(110) rocksalt SrPo surface, film thickness 11.9 Å by DFT-HSE06 -> theoretical bandgap 1.6 eV
CaPb7Se8 in P4/mmm, #123, distant dopant pair by DFT-r2SCAN -> pair interaction energy E_int (negative values indicate attraction) -0.029 eV
CoGe in Pnma, #62 by PBEsol+DMFT -> theoretical bandgap 0.0 eV [experiment: CoGe (P213): band gap = 0 eV (metallic, no gap)]
Nb4V3C2N5 in Imm2, #44, point defect Ta_Nb (site 3 of 4), 12.5% Ta substitution by DFT-HSE06 -> total spin moment ms of the cell 8.139 μ_B, largest on-site spin moment 1.631 μ_B
Ca2Ni4ZnP3 in P-4m2, #115, point defect C_i[0], 30-atom supercell, elemental reference states by DFT-PBEsol -> formation enthalpy 2.3 eV
Au2AgZn4 in R-3m, #166 by DFT-r2SCAN -> volume per atom 17 Å3/atom
La4YAu5 in P4/mmm, #123 by SevenNet-0 (machine-learned potential) -> softest optical mode frequency at q = 0 (negative if unstable) 16.98 1/cm
Zr2TiGeO8 in Imm2, neutral Zr vacancy (site 1 of 2), 36-atom cell by DFT-PBEsol (remark: doubtful: the moment doesn't fit the electron count, so bands are partly filled on this k-mesh) -> total spin moment ms of the cell 3.269 μ_B, largest on-site spin moment 0.911 μ_B
(010) MgMnBi2S4Br2 surface in C2/m, #12, film thickness 7.8 Å by DFT-HSE06 (remark: not the ground state) -> electron affinity χ 3.7 eV
Hf4Co2CuRh in P4/mmm, #123 by MS-PBEl (remark: doubtful: the cells may be in different spin or electronic states, so their differences needn't come from the stated change) -> near-Fermi-level density of states (DOS, window half-width ≈ 0.4 eV) 0.690 states/eV per atom
(11-20) InGa4P2Sb3 surface in R3m, #160, film thickness 6.3 Å by DFT-PBEsol -> surface energy γ 0.6 J/m²
In3GaAl3N7 in R3m, neutral In vacancy (site 3 of 3), 42-atom cell by r2SCAN+D4 -> theoretical width of the largest electronic gap close to EF 0.294 eV, theoretical occupied-unoccupied gap 0.294 eV